When RuY3O7 in C222_1 is calculated with r²SCAN, the calculated density is 5.61 g cm⁻³, the formation energy with respect to competing phases is -9 meV atom⁻¹ and the cohesive energy (E_coh) is 6.55 eV atom⁻¹.

We ran r2SCAN+D4 on AgAsS in Pca2_1 and found that its calculated density is 5.88 g cm⁻³, its formation energy with respect to competing phases is 118 meV atom⁻¹ and its electronic DOS g(EF) is 0.31 per eV per atom.

We ran a constant relaxation time in r2SCAN with spin-orbit coupling on FeSi-type ruthenium monosilicide (temperature: 600, doping: 21) and found that its S (n-type, 10²¹ cm⁻³, 600 K, constant τ) is -227 uV/K and its CRTA Seebeck coefficient α at a p-type doping level of 10²¹ cm⁻³ and 600 K is 183.6 uV/K.

When AlYTeO6 in P-31c is calculated with HSE, the theoretical minimum direct band gap is 5.76 eV and the theoretical band gap with SOC is 5.64 eV.

When ZnMgGe2As4 in I-4 (bands: hse06, direction: fastest, kelvin: 300, field: 100, length: 50, height: 0.42) is calculated with ensemble Monte Carlo (on r2SCAN's valleys corrected by HSE06, with an input set by hand) (remark: with an input chosen by hand), the peak electron drift velocity is 1.89 10⁷ cm/s, the field E at which electron vd reaches 90% of v_max is 3.8 kV/cm, the threshold field Eth for peak electron velocity is 5.6 kV/cm, the electron drift velocity reduction from E_peak to 2E_peak is 22 %, the drift velocity of electrons in an electric field of 100 kV/cm is 0.54 10⁷ cm/s and the average carrier energy for electrons under a 100 kV/cm applied field is 0.801 eV.

When the (10-14) surface of Ni2FeSbO6 in R3 is calculated with r²SCAN (remark: may be polar), the surface energy σ is 1.47 J/m².

When Zn3Ag in P-6m2 is calculated with r²SCAN, the bulk modulus K is 98 GPa.

We ran r2SCAN+rVV10 on YLi5S4 in Immm and found that its formation enthalpy is -1.71 eV atom⁻¹.

We ran r2SCAN+U on melilite-type CoCa2Si2O7 and found that its net magnetization is 0.00 Bohr magnetons per atom.

When TaYGe in P4/nmm is calculated with GGA-PBEsol, the calculated density is 9.24 g cm⁻³, the formation energy with respect to competing phases is 0 meV atom⁻¹ and the electronic DOS g(EF) is 0.55 per eV per atom.

When CaAg2SnS4 in P-42m is calculated with r²SCAN, the calculated density is 4.05 g cm⁻³, the formation energy with respect to competing phases is 72 meV atom⁻¹ and the cohesive energy (E_coh) is 3.65 eV atom⁻¹.

We ran r2SCANh on alpha-silver gallate and found that its static k value is 10.2.

In the lab, AgNbO3 (perovskite type) shows a density of 6.782 g/cm³ (X-ray cell volume). We ran r²SCAN on silver metaniobate (AgNbO3) in Pm-3m and found that its calculated density is 6.64 g cm⁻³, its formation energy with respect to competing phases is 45 meV atom⁻¹ and its cohesive energy (E_coh) is 5.60 eV atom⁻¹.

When Hf2SbO2 in I4/mmm is calculated with r²SCAN, the net magnetization is 0.00 Bohr magnetons per atom.

Experimentally, InS (Pnnm) has a volume of 23.29 Å³/atom (diffraction). We ran r2SCAN+rVV10 on indium(II) sulfide (InS) in P6_3/mmc and found that its average volume per atom is 26.3 Å³ per atom.

We ran GGA-PBEsol on Zr4HfN5 in R-3m and found that its average volume per atom is 11.7 Å³ per atom.

When WMnNdKO6 in P2_1 is calculated with r2SCAN+U, the calculated density is 6.66 g cm⁻³ and the formation energy with respect to competing phases is -20 meV atom⁻¹.

When the (011) surface of BaTeS3 in Pnma is calculated with r2SCAN+rVV10, the surface energy σ is 0.35 J/m².

We ran r²SCAN on the (211) surface of C15 Mo2Hf and found that its surface energy σ is 2.96 J/m².

We ran r²SCAN on the (112) surface of Pd2MgCa2 in Immm and found that its surface energy σ is 0.83 J/m².

When AlYCO in P6_3mc is calculated with HSE, the theoretical electronic band gap is 2.24 eV.

When AgAlTe2 (I-42d) is measured, the band gap is 2.27 eV and the band gap is 2.27 eV (300 K, room-temperature measurement quoted from Tell et al.). When chalcopyrite silver aluminum ditelluride is calculated with HSE, the theoretical minimum direct band gap is 2.09 eV, the theoretical band gap with SOC is 1.89 eV, the calculated density is 5.26 g cm⁻³ and the formation energy with respect to competing phases is -68 meV atom⁻¹.

We ran HSE on Na4Zn3S5 in Pnma and found that its theoretical minimum direct band gap is 3.21 eV.

When the (11-20) surface of ZnInAsTe in R3m is calculated with r²SCAN, the ionization energy is 5.26 eV.